Within PBE, Rh5Sc (P6/mmm) is found to have a mean atomic volume of 16.4 Å³/atom.

Within EAM (force field), PtNiCu6 (P4/mmm) (+1.5% biaxial strain in the (001) plane) is found to have a mean atomic volume of 11.8 Å³/atom.

zincblende AlSb was studied in PET-OMAD-S (machine-learned potential), where its mean atomic volume equals 29.2 Å³/atom. As measured, it has a volume of 28.86 Å³/atom (diffraction).

Within PET-OMat-S (machine-learned potential), RuPbO3 (Imma) is found to have a mean atomic volume of 12.6 Å³/atom.

Within PBE+U, Ag3Gd2CsTe5 (Cmcm) is found to have a mean atomic volume of 32.4 Å³/atom. As measured, it has a volume of 31.20 Å³/atom (293 K, diffraction).

Hf2Se3Te (P-3m1) (P-3m1 ordered phase, 12% dissimilar pairs) was studied in PBE+D3(BJ), where its mean atomic volume equals 25.3 Å³/atom.

Within PBE, Cd6SSe5 (P3m1) is found to have a mean atomic volume of 29.2 Å³/atom.

Cs3Ag3Bi2 (P-6m2) was studied in LDA, where its mean atomic volume equals 35.4 Å³/atom.

Within SCAN, SnTiBa2O6 (P4/mmm) is found to have a mean atomic volume of 13.4 Å³/atom.

Within LDA, Cr2Nb2CN (P4mm) (-2.25% (001) biaxial strain) is found to have a mean atomic volume of 10.6 Å³/atom.

Within PET-OMat-S+D3(BJ) (machine-learned potential), InBi8LiTe14 (P2/m) (under uniaxial strain of -1.5% in the [010] direction) is found to have a mean atomic volume of 32.1 Å³/atom.

Ta2CN (C2/m) was studied in LDA, where its mean atomic volume equals 10.6 Å³/atom.

Sn2CdMgO4 (Pm) (at a pressure of 4 GPa) was studied in MACE-MPA-0+D3(BJ) (machine-learned potential), where its mean atomic volume equals 15.3 Å³/atom.

Within PBE, Si3P4 (P6_3/m) (at a pressure of 4 GPa) is found to have a mean atomic volume of 20.9 Å³/atom.

Within r2SCAN, CsCl-type AlRu is found to have a mean atomic volume of 13.3 Å³/atom. When it is measured, the volume is 13.39 Å³/atom (diffraction).

Within PBEsol, Ta5TiC6 (P-3m1) is found to have a mean atomic volume of 10.8 Å³/atom.

Within PBE, alpha-Si3N4 (P31c) is found to have a mean atomic volume of 10.7 Å³/atom. Experiment gives it a volume of 10.49 Å³/atom (diffraction).

antifluorite Ag2Te was studied in LDA, where its mean atomic volume equals 23.2 Å³/atom. As measured, Ag2Te (P21/c) has a volume of 22.58 Å³/atom (295 K, diffraction).

tetragonal RuNb was studied in PBE, where its mean atomic volume equals 15.9 Å³/atom. In the lab, RuNb (P4/mmm) shows a volume of 15.21 Å³/atom (diffraction).

Within PET-MAD-S 1.6 (machine-learned potential), Al10MoNi (P312) (-0.5% (0001) biaxial strain) is found to have a mean atomic volume of 14.6 Å³/atom.

AlCo3 (Pm-3m) was studied in PBEsol, where its mean atomic volume equals 11.0 Å³/atom.

Within PBE, BiLiSe3 (R-3c) is found to have a mean atomic volume of 25.9 Å³/atom.

LiRhZn2 (Fm-3m) was studied in WC, where its mean atomic volume equals 13.2 Å³/atom.

Within PBE, Nb3CN2 (P-6m2) is found to have a mean atomic volume of 11.1 Å³/atom.

Ge7Si (Cmm2) (+1% (001) biaxial strain) was studied in MS2, where its mean atomic volume equals 22.9 Å³/atom.

NiCo3Cu4 (P4/mmm) was studied in EAM (force field), where its mean atomic volume equals 11.4 Å³/atom.

Within r2SCAN+rVV10, PbSb2O6 (R3) is found to have a mean atomic volume of 14.4 Å³/atom. As measured, PbSb2O6 (P-31m) has a volume of 14.49 Å³/atom (diffraction).

Mo4S7Se (Pm) (under uniaxial strain of +1.5% in the [010] direction) was studied in PBE+D3(BJ), where its mean atomic volume equals 17.7 Å³/atom.

Si2GeSn (P-4m2) (+1% (001) biaxial strain) was studied in revPBE, where its mean atomic volume equals 26.0 Å³/atom.

Within GFN1-xTB (tight binding), Ge3SiC2 (P3m1) (at a pressure of 8 GPa) is found to have a mean atomic volume of 16.1 Å³/atom.

Within PET-OMAD-S (machine-learned potential), PbCdSeTe (R3m) is found to have a mean atomic volume of 35.5 Å³/atom.

GeSiC2 (P3m1) was studied in PBE+D3(BJ), where its mean atomic volume equals 11.3 Å³/atom.